First-principles data

When LiCsBrCl (P4/nmm) is calculated with PET-OMat-S (machine-learned potential), the Voigt–Reuss–Hill shear modulus is 6.17 GPa, the E_Hill is 16.30 GPa, the stiffness matrix element C11 is 22.30 GPa, the stiffness matrix element C12 is 19.25 GPa, the stiffness matrix element C13 is 5.79 GPa and the stiffness matrix element C33 is 31.12 GPa.
When zinc-blende GaP(110) (F-43m) (7.7 Å thick) is calculated with PBE+D3(BJ), the ionization potential (IP) is 5.4 eV. Measurements on the (110) surface of GaP (F-43m) find an ionisation energy of 6.01 eV ((110) face).
We ran PBEsol on W2GeSi3 (Amm2) and found that its mean atomic volume is 14 Å3/atom.
When the (100) surface of OsSb2 (Pnnm) (8.9 Å film) is calculated with HSE06, the calculated VBM–CBM gap is 0.0 eV. When bulk OsSb2 (Pnnm) is measured, the band gap is 0.2 eV.
We ran PBE0@PBE on antifluorite Rb2Se(110) (Fm-3m) (5.7 Å thick) and found that its calculated VBM–CBM gap is 3.1 eV.
We ran LDA on a (0001) surface slab of VSi2 (ca. 10 Å thick, outermost vanadium exchanged for molybdenum) (remark: doubtful) and found that its work function φ is 4.5 eV.
We ran r2SCAN on CaKCO3F(11-20) (P-6m2) (12.9 Å thick) and found that its ionization potential (IP) is 6.1 eV.
We ran PET-OMat-S (machine-learned potential) on a neutral Pt vacancy (site 1 of 3) in Pt3PdSi4 (Pm) (32-atom cell, from the pure elements) and found that its formation energy E_f is 1.8 eV.
When zinc-blende InP(110) (F-43m) (4.2 Å thick) is calculated with PBE, the calculated VBM–CBM gap is 1.8 eV. As measured, bulk InP (zinc blende, F-43m) has a band gap of 1.34 eV (300 K).
We ran HSE06@PBE on the (111) surface of Li2O (Fm-3m) (15.9 Å film) and found that its calculated smallest direct gap is 4.328 eV.
When diamond cubic Si (Fd-3m) is calculated with PBEsol, the Voigt–Reuss–Hill shear modulus is 61.21 GPa, the E_Hill is 150.8 GPa, the stiffness matrix element C11 is 156.2 GPa, the stiffness matrix element C12 is 62.34 GPa, the stiffness matrix element C44 is 73.15 GPa and the Poisson's ratio ν_H in the Hill approximation is 0.232. Experimentally, Si (Fd-3m) has a shear modulus of 64.1 GPa, a Young's modulus of 179 GPa (single crystal, 298 K, whisker), a C11 of 165.77 GPa (diamond, 298 K, p-type, 410 ohm cm, ultrasound), a C12 of 63.9 GPa (cubic, single crystal, 298 K), a C44 of 79.6 GPa (cubic, single crystal, 298 K) and a Poisson's ratio of 0.28 (cubic).
We ran PBE on Ti2GeSi3(110) (C2221) (17.9 Å thick) and found that its work function φ is 4.6 eV.
When the (010) surface of TaNbAsP (Imm2) (6.8 Å film) is calculated with PBEsol (remark: doubtful: it includes the strain energy of another functional's geometry), the surface energy γ is 2.7 J/m^2.
We ran PBE+D3(BJ) on Sb2AsPO8 (Pm) and found that its ⟨ε_∞⟩ is 4.129 and its directionally averaged long-wavelength refractive index is 2.032.
We ran PBE on InAgSe2(100) (P4/nmm) (3.9 Å thick) and found that its mean density of states in a window of roughly ±0.2 eV centred on E_F is 0.228 states/eV per atom.
We ran r2SCAN on Al3ScN4(11-20) (P3m1) (8.0 Å thick) and found that its conduction band minimum below the vacuum level is 2.1 eV.